Computed values

r²SCAN+U gives Mg2FeSbO6 [R3] a theoretical smallest valence-to-conduction band separation at the same k-point of 2.93 eV and a theoretical band gap with SOC of 2.82 eV.

In experiments on SrTiO3 (I4/mcm), the band gap is 3.26 eV (perovskite, single crystal, 3 K, optical absorption). DFT (r2SCAN) predicts that antiferrodistortive strontium titanium oxide has a theoretical smallest valence-to-conduction band separation at the same k-point of 2.31 eV.

r²SCAN+rVV10 gives ordered Ba$_{0.5}$Sr$_{0.5}$As [P$\bar{6}$2m, hexagonal] a theoretical smallest valence-to-conduction band separation at the same k-point of 0.78 eV.

DFT (r2SCAN) gives Na$_{3}$VO$_{3}$S [R3c, rhombohedral] a theoretical smallest valence-to-conduction band separation at the same k-point of 3.39 eV.

DFT (r2SCAN) predicts that Sm(SeO$_{3}$)Cl [Pnma, orthorhombic] (remark: 4f levels left out) has a theoretical smallest valence-to-conduction band separation at the same k-point of 5.10 eV.

Experimentally, LiInSe2 (Pna21) has a band gap of 2.83 eV (298 K). r²SCAN+rVV10 predicts that chalcopyrite LISe [I$\bar{4}$2d, tetragonal] has a theoretical smallest valence-to-conduction band separation at the same k-point of 2.11 eV.

DFT (r2SCAN) gives Ba$_{2}$Cu$_{2}$GaF$_{12}$ [P$\bar{1}$, triclinic] a theoretical smallest valence-to-conduction band separation at the same k-point of 0.27 eV.

As measured, BN (hexagonal (h-BN), P63/mmc) has a smallest direct gap of 6.4 eV (film, 300 K, photocurrent spectroscopy). DFT (r2SCAN) gives w-boron nitride [P6$_{3}$mc, hexagonal] a theoretical smallest valence-to-conduction band separation at the same k-point of 9.00 eV.

DFT (r2SCAN) gives MgBe$_{2}$As$_{2}$ [P$\bar{3}$m1, trigonal] a theoretical smallest valence-to-conduction band separation at the same k-point of 2.89 eV.

r²SCAN+U predicts that SmTiO3 [Pnma] (remark: 4f levels left out) has a theoretical smallest valence-to-conduction band separation at the same k-point of 1.11 eV.

r²SCAN+U gives WP$_{2}$O$_{7}$ [Pa$\bar{3}$, cubic] a theoretical smallest valence-to-conduction band separation at the same k-point of 1.85 eV and a theoretical band gap with SOC of 1.78 eV.

DFT (r2SCAN) predicts that ScAlCO [R$\bar{3}$m, rhombohedral] has a theoretical smallest valence-to-conduction band separation at the same k-point of 1.46 eV.

DFT (r2SCAN) gives Na2CrO4 [Cmcm] a theoretical smallest valence-to-conduction band separation at the same k-point of 3.12 eV.

When BaMoO4 (I41/a) is measured, the optical gap is 4.43 eV (at an unstated temperature, by optical absorption, on a single crystal). DFT (r2SCAN) predicts that barium molybdate(VI) [Pnma, orthorhombic] has a theoretical smallest valence-to-conduction band separation at the same k-point of 4.80 eV.

r²SCAN+rVV10 predicts that MgCd4Se5 [R3m] has a theoretical smallest valence-to-conduction band separation at the same k-point of 1.28 eV.

DFT (r2SCAN) predicts that Sr$_{2}$MnZrS$_{5}$ [Cmc2$_{1}$, orthorhombic] has a theoretical smallest valence-to-conduction band separation at the same k-point of 1.12 eV.

r²SCAN+rVV10 predicts that Cs2AgTaS4 [Fddd] has a theoretical smallest valence-to-conduction band separation at the same k-point of 2.94 eV and a theoretical band gap with SOC of 2.80 eV.

DFT (r2SCAN) predicts that inverse spinel magnesium orthostannate [Imma, orthorhombic] has a theoretical smallest valence-to-conduction band separation at the same k-point of 3.46 eV and a theoretical band gap with SOC of 3.46 eV.

DFT (r2SCAN) predicts that La2Cu2O5 [P42/m] has a theoretical smallest valence-to-conduction band separation at the same k-point of 1.02 eV.

r²SCAN+U gives F6FeSi [P-1, triclinic] a theoretical smallest valence-to-conduction band separation at the same k-point of 3.54 eV.

DFT (r2SCAN) gives Rb3NaW2O8 [P-3m1] a theoretical smallest valence-to-conduction band separation at the same k-point of 5.62 eV and a theoretical band gap with SOC of 5.58 eV.

r²SCAN+U gives Ti$_{3}$NbO$_{8}$ [C2/m, monoclinic] a theoretical smallest valence-to-conduction band separation at the same k-point of 0.44 eV.

DFT (r2SCAN) predicts that Ca2Ag3TaO6 [C2/m] has a theoretical smallest valence-to-conduction band separation at the same k-point of 2.29 eV and a theoretical band gap with SOC of 2.23 eV.

r²SCAN+rVV10 predicts that MgAs2Te4 [R-3m] has a theoretical smallest valence-to-conduction band separation at the same k-point of 0.88 eV and a theoretical band gap with SOC of 0.71 eV.